Calculated properties

NbRuMo intermetallic (P3m1, #156) by MS-PBEl -> volume 16 Å³/atom
AlIn6As6Sb (R3m, #160), at 4 GPa by r2SCAN -> change in volume -5.958 %
hafnium niobium carbide (Hf2NbC3) (P-3m1, #164), +1.6% uniaxial strain along [0001] by r2SCAN+SOC -> volume 12 Å³/atom
InAg2BSe4 (I-4, #82) by r2SCAN -> volume 23 Å³/atom
Co4CuAgAl2 (Cmmm) by LDA -> density of states within about 0.4 eV of the Fermi level 1.336 states/eV per atom, spin polarisation near the Fermi level -65.97 %, largest spin moment on one atom 1.007 μB
Li2RbTeF (P4/mmm, #123) by HSE06 -> calculated smallest direct gap 2.435 eV
1T-germanium diiodide by r2SCAN+rVV10 -> lattice constant a 4.224 Å, lattice constant c 6.889 Å, density 5.092 g/cm³, mean distance to the nearest neighbour 3.000 Å, mean distance from I to its 3 nearest neighbours 3.000 Å; vs measured: a = 4.251, c = 6.828 Å (X-ray powder diffraction)
HfSi3C4 (P-4m2, #115) by GFN1-xTB (tight binding) -> volume 12 Å³/atom
yttrium palladium germanide (Y2PdGe) (Amm2, #38) by PBEsol -> density of states within about 0.2 eV of the Fermi level 0.523 states/eV per atom, mean Fermi velocity 3.257 10⁵ m/s, shear modulus (Hill average) 38.02 GPa, Young's modulus (Hill average) 99.68 GPa, Drude plasma energy (mean over directions) 2.704 eV, resistivity times mean free path, ρλ (mean over directions) 26.19 10⁻¹⁶ Ω m²
Pd5Sn intermetallic (C2/m, #12), -3% biaxial strain in the (010) plane by PET-OMat-S (machine-learned potential) (remark: without LO-TO splitting) -> highest zone-center phonon frequency 215 cm-1
cesium calcium arsenide (CsCaAs) (P4/nmm, #129) by BEEF-vdW -> lowest optical phonon at the zone centre (negative if imaginary) 42.76 cm⁻¹
Al5N2P3 (R3m, #160), -1.6% uniaxial strain along [11-20] by PET-OMAD-S (machine-learned potential) -> energy relative to the unstrained cell 1.427 meV/atom, uniaxial stress, positive in tension -1.791 GPa
NiGe (P4/nmm) by r2SCAN -> lattice constant a 3.298 Å, lattice constant c 4.768 Å, density 8.409 g/cm³, mean distance to the nearest neighbour 2.341 Å, shortest distance from Ni to its first shell of neighbours 2.341 Å, longest distance from Ni to its first shell of neighbours 2.775 Å
Ir3InAl2 intermetallic (P4/mmm, #123) by r2SCAN+rVV10 -> formation energy -0.7 eV/atom
CdMgGe2As4 (I-4, #82), at 1 GPa by r2SCAN -> lowest optical phonon at the zone centre (negative if imaginary) 57.28 cm⁻¹
magnesium hafnium nitride (MgHfN2) (I41/amd, #141), +2.4% uniaxial strain along [100] by PBEsol -> energy relative to the unstrained cell 6.796 meV/atom, uniaxial stress, positive in tension 8.088 GPa